{"formula": "ordered Sn0.2Ge0.8", "sg": "#88", "xc": "PBEsol", "K0 [GPa]": 60}
{"formula": "SrYAgSSe2", "sg": "Cmcm", "xc": "PBEsol", "K0 [GPa]": 56}
{"formula": "Cd2Si2As3P", "sg": "C2", "xc": "PET-OMAD-S (machine-learned potential)", "K0 [GPa]": 69}
{"formula": "La3ScAs4Te4", "sg": "#6", "xc": "MACE-MPA-0 (machine-learned potential)", "K0 [GPa]": 56}
{"formula": "WNi8", "sg": "I4/mmm", "xc": "PET-OMat-S (machine-learned potential)", "K0 [GPa]": 214}
{"formula": "Sc3AgIn2 intermetallic", "sg": "#164", "xc": "PBEsol", "K0 [GPa]": 81}
{"formula": "TiTa2Ge2 (titanium tantalum germanide)", "sg": "#127", "xc": "PBEsol", "K0 [GPa]": 189}
{"formula": "Y5RuIr4", "sg": "P4/mmm", "xc": "MACE-MPA-0 (machine-learned potential)", "K0 [GPa]": 128}
{"formula": "YGaI2Cl2", "sg": "#2", "xc": "rVV10", "K0 [GPa]": 15}
{"formula": "Y4AgIn", "sg": "P4/mmm", "xc": "PET-OMat-S (machine-learned potential)", "K0 [GPa]": 49}
{"formula": "IrNiGe2 (iridium nickel germanide)", "sg": "#26", "xc": "PBEsol", "K0 [GPa]": 173}
{"formula": "Co3NiCu2", "sg": "P-6m2", "xc": "PET-OMat-S (machine-learned potential)", "K0 [GPa]": 174}
{"formula": "ordered Zr0.5Ti0.5Fe2Zn20", "sg": "#216", "xc": "r2SCAN", "K0 [GPa]": 115}
{"formula": "Al3B2As5", "sg": "#44", "xc": "PBEsol", "K0 [GPa]": 90}
{"formula": "Mg4ZnSn3", "sg": "P4/mmm", "xc": "PBEsol", "K0 [GPa]": 50}
{"formula": "LiCd2La3Pd3 intermetallic", "sg": "#38", "xc": "PET-OMAD-S (machine-learned potential)", "K0 [GPa]": 66}
{"formula": "CaAgCu4 intermetallic", "sg": "#119", "xc": "HSE06", "K0 [GPa]": 80}
{"formula": "Ti4Ru5Si (titanium ruthenium silicide)", "sg": "#123", "xc": "PBEsol", "K0 [GPa]": 244}
{"formula": "LaZrNbN3 (lanthanum zirconium niobium nitride)", "sg": "#11", "xc": "PET-OMAD-S (machine-learned potential)", "K0 [GPa]": 195}
{"formula": "ordered Li2Te0.75S0.25", "sg": "#221", "xc": "PBEsol", "K0 [GPa]": 30}
{"formula": "Co2Pd3Ni intermetallic", "sg": "#156", "xc": "EAM (force field)", "K0 [GPa]": 174}
{"formula": "HfIr3", "sg": "Pm-3m", "xc": "SevenNet-0 (machine-learned potential)", "K0 [GPa]": 277, "experiment": "bulk modulus 279 GPa (powder, high-pressure X-ray diffraction)"}
{"formula": "Ta2WMo6 intermetallic", "sg": "#12", "xc": "EAM (force field)", "K0 [GPa]": 259}
{"formula": "wurtzite SiGe", "sg": "P63mc", "xc": "PBEsol", "K0 [GPa]": 82}
{"formula": "Sr4CaZn", "sg": "P4/mmm", "xc": "PET-MAD-S 1.6 (machine-learned potential)", "K0 [GPa]": 14}
{"formula": "L12 Fe3Ge", "xc": "PET-OMat-S (machine-learned potential)", "K0 [GPa]": 148}
{"formula": "Ti3CoIr2Rh3Al3", "sg": "Imm2", "xc": "PBEsol", "K0 [GPa]": 224}
{"formula": "MgCu2SiS2Se2", "sg": "#42", "xc": "HSE06", "K0 [GPa]": 69}
{"formula": "MgZn3Ga2P2N8", "sg": "P1", "xc": "r2SCAN", "K0 [GPa]": 191}
{"formula": "CoIr3Sb4P4", "sg": "#1", "xc": "PET-OMat-S+D3(BJ) (machine-learned potential)", "K0 [GPa]": 156}
{"formula": "LuTaO4 (lutetium tantalum oxide)", "sg": "#12", "xc": "MACE-MPA-0 (machine-learned potential)", "K0 [GPa]": 152}
{"formula": "Pd2Au4In5Sn3 intermetallic", "sg": "#1", "xc": "PET-OMAD-S (machine-learned potential)", "K0 [GPa]": 66}